Calculations on Al5P3As2 in C2 with MACE-MPA-0+D3(BJ) (machine-learned potential) yield a formation energy of -0.52 eV per atom. With r2SCAN+SOC, we obtain for Ta$_3$Ti$_3$In$_2$ in No. 107 a formation energy of -0.15 eV per atom. With r2SCAN+D3(BJ), we obtain for Ti4Se5S3 in Pm a formation energy of -1.41 eV per atom. With SCAN+rVV10, we obtain for ZrHfS$_3$Se in No. 8 (remark: doubtful: it includes the strain energy of another functional's geometry) a formation energy of -1.75 eV per atom. Calculations on InAlNSb in No. 156 with SevenNet-0 (machine-learned potential) yield a formation energy of -0.12 eV per atom. Calculations on Ba$_2$MnSe$_4$ in No. 139 with DFT-r2SCAN (remark: not the ground state) yield a formation energy of -1.55 eV per atom. Calculations on ordered In$_{0.25}$Al$_{0.75}$P in No. 115 with DFT-r2SCAN yield a formation energy of -0.64 eV per atom. With DFT-r2SCAN, we obtain for Ti3Nb3Pd2 in R32 a formation energy of -0.30 eV per atom. Calculations on Au$_2$BiSe in No. 166 with DFT-r2SCAN yield a formation energy of 0.00 eV per atom. Calculations on K$_2$PbF$_2$I$_4$ in No. 139 with DFT-PBEsol yield a formation energy of -1.38 eV per atom. Calculations on LaTeSe2O in P4/nmm with DFT-PBEsol yield a formation energy of -1.63 eV per atom. Calculations on B3Al4As6P in Imm2 with PET-OMAD-S (machine-learned potential) yield a formation energy of -0.11 eV per atom. Calculations on NiCo$_2$Sn$_2$ in No. 51 with DFT-PBEsol yield a formation energy of -0.17 eV per atom. Calculations on Heusler Mn2VAl in Fm-3m with PET-OMat-S (machine-learned potential) yield a formation energy of -0.35 eV per atom. With PET-OMAD-S (machine-learned potential), we obtain for lithium nitride (Li$_3$N) in No. 221 a formation energy of -0.41 eV per atom. Measurements on Li3N (P6/mmm) find a formation enthalpy of -166.1 kJ/mol, or -0.4304 eV/atom (powder, high-temperature oxide melt drop solution calorimetry). Calculations on WCo$_2$Cu in No. 139 with MACE-MPA-0 (machine-learned potential) yield a formation energy of 0.07 eV per atom. With rev-vdW-DF2, we obtain for LuInS$_3$ in No. 36 a formation energy of -1.38 eV per atom. Calculations on AgAuCaO$_2$ in No. 15 with WC (remark: doubtful: it includes the strain energy of another functional's geometry) yield a formation energy of -1.23 eV per atom. With SOGGA, we obtain for Ti3VC3 in Cmcm a formation energy of -0.76 eV per atom. With MACE-MPA-0 (machine-learned potential), we obtain for Ti3Fe4 in I4/mmm a formation energy of -0.15 eV per atom. Calculations on Tl$_2$PbF$_2$I$_4$ in No. 139 with SevenNet-l3i5 (machine-learned potential) yield a formation energy of -0.99 eV per atom. Calculations on B$_8$N$_3$As$_4$Sb in No. 156 with DFT-PBEsol yield a formation energy of 0.29 eV per atom. With PET-OMat-S (machine-learned potential), we obtain for In$_7$N$_2$P$_2$Sb$_3$ in No. 160 a formation energy of 0.13 eV per atom. With DFT-r2SCAN, we obtain for Co$_3$Zn in No. 166 (remark: doubtful: it includes the strain energy of another functional's geometry) a formation energy of 0.02 eV per atom. With optB88-vdW, we obtain for LiVPtCd in No. 216 a formation energy of -0.20 eV per atom. Calculations on HfSi$_6$C$_7$ in No. 44 with AM05 (remark: doubtful: it includes the strain energy of another functional's geometry) yield a formation energy of -0.14 eV per atom. Calculations on Ga$_2$AlN$_2$P in No. 156 with TM (remark: doubtful: the cell isn't fully relaxed) yield a formation energy of -0.46 eV per atom. Calculations on Au2InBi in Pmmm with PET-OMat-S (machine-learned potential) yield a formation energy of -0.08 eV per atom. With MACE-MPA-0 (machine-learned potential), we obtain for K2Ag2TiS4 in C2 a formation energy of -0.90 eV per atom. Calculations on LiOsBi$_2$O$_6$ in No. 146 with DFT-r2SCAN (remark: doubtful: it includes the strain energy of another functional's geometry) yield a formation energy of -1.39 eV per atom. Calculations on AgScSe$_2$ in No. 84 with DFT-PBEsol yield a formation energy of -0.85 eV per atom. Calculations on KTaO$_2$ in No. 160 with DFT (LDA) yield a formation energy of -2.46 eV per atom.